First-principles data

PBEsol predicts that Co2(AsO4)Cl (#11) has a density of 4.52 g/cm³ and an energy above competing phases of 175 meV/atom.

G0W0 with spin-orbit coupling predicts that CdZnTeSe (R3m) has a calculated band gap of 1.7 eV.

r²SCAN gives the (101) surface of K2Ga3 (I4/mmm) a work function of 1.8 eV.

r²SCAN gives Ta2ReOs (#225) a calculated band gap of 0.0 eV.

r²SCAN gives ScZr3N4 (#221) a formation energy of -2.0 eV/atom.

r2SCAN+D4 predicts that the P4S10(01-1) surface (#2) has a surface energy of 0.1 J/m2.

r²SCAN gives ScAu2 (#139) a density of 13.27 g/cm³, an energy above competing phases of -94 meV/atom, a cohesive energy of 4.50 eV/atom and a states at Fermi level of 0.34 per eV per atom.

HSE06 fit to orders gives O'3-NaNiO2 (#12) (transition: Néel) a Curie-Weiss temperature by the fit to orders in HSE06 of 0.0 K. Experimentally, NaNiO2 (C2/m) has a Curie-Weiss temperature of 36 K (from the magnetic susceptibility, on a powder).

r²SCAN gives Ca3V2O8 (#12) a volume of 13 Å³/atom.

r2SCAN+U predicts that Cu(IO3)2 (#4) has a calculated band gap of 2.3 eV.

r²SCAN predicts that CdIn4Sb4S (#160) has a formation energy of -0.3 eV/atom.

r²SCAN predicts that the LuBi3O6(11-20) surface (#148) has a surface energy of 0.2 J/m2.